crystal  symmetry  system  theory  remark  calculated smallest valence-to-conduction band gap at the same k-point [eV]  experiment
Sn4SSeTe2  R3m  +1.2% biaxial strain in the (11-20) plane  DFT-HSE06  -  0.430  -
Lu2Ba2O5  P4/mmm  -  LDA (VWN)  -  1.982  -
Ga2ZnGeN4  Pmm2  -  DFT-HSE06  -  1.830  Ga2ZnGeN4 (alloy, P63mc): band gap = 3.02 eV
Zn3Cd2S3Se2  Imm2  +1% biaxial strain in the (010) plane  DFT-HSE06  -  2.183  -
AlLiS2  R-3m  -  SCAN  -  3.628  -
Pb2AlNbO6  Pmm2  -  DFT (LDA)  -  1.929  -
AgRbTe  P6_3/mmc  on the lattice of CsAgTe  DFT (LDA)  doubtful: the gap is so narrow that the bands may be crossed or inverted  0.080  -
tetradymite (Bi2Te2S)  R-3m  -  M06-HF  -  5.215  band gap = 0.22 eV (polycrystal, from the Seebeck coefficient against temperature)